Task: estimate the DD-r2SCANH result for ε-InSe (P-6m2).
Answer: calculated largest energy gap near the Fermi level 1.491 eV and calculated energy of the lowest unoccupied state relative to the highest occupied state 1.491 eV
When it is measured, the band gap is 1.31 eV (4 K, near-band-edge photoluminescence peak).

Task: estimate the LDA result for Y2TiNbGe2 (P-4m2).
Answer: D(E) averaged from about 0.4 eV below to about 0.4 eV above EF 0.868 states/eV per atom

Task: estimate the PBEsol result for PtGaSi (P4/nmm).
Answer: cell volume per atom 16.6 Å^3/atom

Task: estimate the PBEsol result for Ti substituting for Ga (site 2 of 2) in ordered AgCd0.5Zn1.5GaS4 (P1) (1-in-4 replacement) (remark: doubtful).
Answer: calculated largest energy gap near the Fermi level 1.599 eV

Task: estimate the r2SCAN+D3(BJ)-ATM result for C substituting for N (next to 1 In, 3 Sc and 2 Y) in Y2Sc3In3N8 (Cmm2) (1 in 16).
Answer: net spin magnetic moment per cell 1 μB and largest on-site spin moment 0.543 μB

Q: What does rev-vdW-DF2 give for Si substituting for Al in B2 CoAl (Pm-3m) (1-in-16 replacement) (remark: doubtful: it includes the strain energy of another functional's geometry)?
A: The substitution energy E_sub is 0.15 eV.

Q: What does r2SCAN give for a (010)-oriented surface of Ca3Ni2Ga4 (C2/m) (8.6 Å thick film)?
A: The mean nearest-neighbor separation is 2.536 Å, the slab thickness between the outermost nuclei is 6.761 Å and the minimum atomic pair distance r_min is 2.305 Å.

Q: What does PBEsol give for Sc2AlNbO7 (Cm)?
A: The arithmetic mean of the Voigt and Reuss shear moduli is 47.89 GPa, the Hill-averaged Young's modulus is 128.6 GPa, the VRH Poisson's ratio is 0.343, the longitudinal sound speed in the polycrystalline material is 7.306 km/s and the vt (polycrystal) is 3.573 km/s.

Task: estimate the HSE03 result for GdCuCd (P-62m).
Answer: D(E) averaged from about 0.2 eV below to about 0.2 eV above EF 0.621 states/eV per atom, spin polarization P close to the Fermi level 21.62 % and largest on-site spin moment 7.231 μB

Task: estimate the HSE06 result for a neutral In vacancy (site 8 of 8) in In8P3As2Sb3 (Cm) (48-atom cell) (remark: doubtful: the moment doesn't fit the electron count, so bands are partly filled on this k-mesh).
Answer: calculated energy of the lowest unoccupied state relative to the highest occupied state 0.000 eV, net spin magnetic moment per cell 1.5 μB and largest on-site spin moment 0.245 μB

Q: What does rev-vdW-DF2 give for a (110) slab of CaNbRh2 (roughly 9 angstroms thick, using the ordered phase's crystallographic axes, outermost calcium atoms replaced by strontium)?
A: The WF is 3.25 eV.

Task: estimate the r2SCAN+D3(BJ) result for a two-dimensional structure of ordered MoS0.6Se1.4 (Cm) (2L).
Answer: electron band mass 0.50 m_e

Q: What does r2SCAN give for a (110) film of ErZn (about 7 Å thick, with Lu for the outermost Er) (remark: doubtful)?
A: The D(E) averaged from about 0.2 eV below to about 0.2 eV above EF is 0.915 states/eV per atom and the spin polarization P close to the Fermi level is -3.25 %.

Q: What does HSEsol give for the (010) surface of ScAgTe2O8 (Cmmm) (3.6 Å film)?
A: The calculated band gap is 1.21 eV.

Task: estimate the r2SCAN result for a (10-10) slab of Rh2In2Sn (roughly 8 angstroms thick, using the ordered phase's crystallographic axes, outermost indium atoms replaced by aluminum).
Answer: WF 4.56 eV

Task: estimate the optB88-vdW result for Sc7Ge2Te2 (Imm2).
Answer: D(E) averaged from about 0.4 eV below to about 0.4 eV above EF 1.037 states/eV per atom

Task: estimate the HSE06 result for the (11-20) surface of IrRhCoCu (P3m1) (6.6 Å film).
Answer: magnetic moment 0.87 Bohr magnetons per atom

Q: What does r2SCAN give for Mo substituting for Ag in AgInTe2 (I-42d) (10% Mo) (remark: doubtful: the moment doesn't fit the electron count, so bands are partly filled on this k-mesh)?
A: The net spin magnetic moment per cell is 0.750 μB and the largest on-site spin moment is 0.401 μB.

Task: estimate the r2SCAN+rVV10 result for neutral Ga on the Cr site (6-fold site) in Cr3GaC2 (P63/mmc) (48 atoms per supercell, pure elements as reference).
Answer: E_f 2.61 eV

Task: estimate the LDA result for Ca3FeN3 (P63/m).
Answer: D(E) averaged from about 0.4 eV below to about 0.4 eV above EF 0.473 states/eV per atom and largest on-site spin moment 1.619 μB

Task: estimate the r2SCAN+SOC result for a (100)-oriented surface of Ti2Ge (P4/nmm) (11.0 Å thick film).
Answer: D(E) averaged from about 0.2 eV below to about 0.2 eV above EF 1.199 states/eV per atom

Task: estimate the LDA result for neutral Se on the W site (next to 4 S and 2 Se) in NbW3S2Se6 (Imm2) (calculated in a cell of 24 atoms).
Answer: D(E) averaged from about 0.4 eV below to about 0.4 eV above EF 0.243 states/eV per atom

Q: What does LDA give for Ga substituting for Ge in CaNiAgGe (P4/nmm) (1 in 8) (remark: doubtful: it includes the strain energy of another functional's geometry)?
A: The substitution energy E_sub is 0.23 eV.

Q: What does PBEsol give for CsMnVCl6 (P312)?
A: The D(E) averaged from about 0.2 eV below to about 0.2 eV above EF is 0.772 states/eV per atom, the spin polarization P close to the Fermi level is 100 %, the arithmetic mean of the Voigt and Reuss shear moduli is 7.89 GPa, the Hill-averaged Young's modulus is 20.81 GPa, the stiffness matrix element C11 is 36.50 GPa and the stiffness matrix element C12 is 15.18 GPa.

Task: estimate the HSE06 result for Sc substituting for Ti (15-fold site) in Ti5Sn3 (P63/mcm) (1 in 20).
Answer: substitution energy E_sub -0.68 eV

Task: estimate the HSE06 result for TiRu6Si5 (Cmmm).
Answer: D(E) averaged from about 0.4 eV below to about 0.4 eV above EF 0.096 states/eV per atom

Q: What does LDA give for Si substituting for S in tetradymite (Bi2Te2S) (x_Si = 14.3%)?
A: The calculated largest energy gap near the Fermi level is 0.257 eV and the calculated energy of the lowest unoccupied state relative to the highest occupied state is 0.000 eV.
Experiment gives undoped Bi2Te2S (R-3m) a band gap of 0.22 eV (polycrystal, from the Seebeck coefficient against temperature).

Task: estimate the r2SCAN result for a (110) film of YScAgCu (about 10 Å thick).
Answer: WF 3.42 eV

Task: estimate the HISS+SOC result for a (110)-oriented surface of Ga3PAs2 (C2221) (5.3 Å thick film) (remark: doubtful: the cells may differ in a second way, such as a distortion that only some of them made, so their differences needn't come from the stated change).
Answer: E_vac − E_CBM 3.23 eV

Q: What does PET-OMat-S (machine-learned potential) give for BaNi2Ge (P63/mmc)?
A: The cell volume per atom is 20.9 Å^3/atom.

Q: What does PBEsol give for a (110)-oriented surface of TiCoAl (Cmcm) (10.9 Å thick film)?
A: The surface energy γ is 2.45 J m⁻².

Q: What does LDA give for SrPbScBiO6 (R3) (remark: doubtful: it includes the strain energy of another functional's geometry)?
A: The heat of formation is -2.33 eV per atom.